compound; symmetry; functional; remark; top zone-centre optical mode [1/cm]; measured
monoclinic Al3AsSe3; Cm; HSE06+D3; without LO-TO splitting; 450; -
tetragonal RbNaMg2H6 (rubidium sodium magnesium hydride); P4/mmm; DFT (r2SCAN); without LO-TO splitting; 1560; -
monoclinic Sr2ScSbO6; C2/m; DFT (PBEsol); without LO-TO splitting; 760; -
trigonal Na2PtC2 (sodium platinum carbide); P-3m1; r²SCAN+rVV10; without LO-TO splitting; 1858; highest zone-centre phonon 1845 cm⁻¹ (powder, Raman)
tetragonal scandium niobate (ScNbO4); I41/a; DFT (r2SCAN); without LO-TO splitting; 835; -
Hg3PCl3; P-3m1; r²SCAN+rVV10; without LO-TO splitting; 397; -
orthorhombic BiCd2O2(PO4); Pna21; DFT (r2SCAN); without LO-TO splitting; 1091; -
monoclinic K2Cd2O3 (potassium cadmium oxide); P21/c; DFT (r2SCAN); without LO-TO splitting; 557; -